Computed values

Q: What does GGA-PBEsol give for CdGa2Se4 (space group C2)?
A: The V/N is 25.3 Å³ per atom.
In experiments on CdGa2Se4 (I-4), the volume is 25.28 Å³/atom (diffraction).

Task: estimate the PET-MAD-S 1.6 (machine-learned potential) result for Pb2SSe (space group R-3m, no. 166) (+1.5% equibiaxial strain in (0001)).
Answer: V/N 28.5 Å³ per atom

Q: What does LDA give for MgH2 (space group Imma, no. 74) (starting space group Imma)?
A: The V/N is 16.2 Å³ per atom.
In the lab, MgH2 (P42/mnm) shows a volume of 10.27 Å³/atom (diffraction).

Task: estimate the GGA-PBEsol result for A-type Gd2O3.
Answer: V/N 13.9 Å³ per atom
As measured, Gd2O3 (Ia-3) has a volume of 15.70 Å³/atom (diffraction).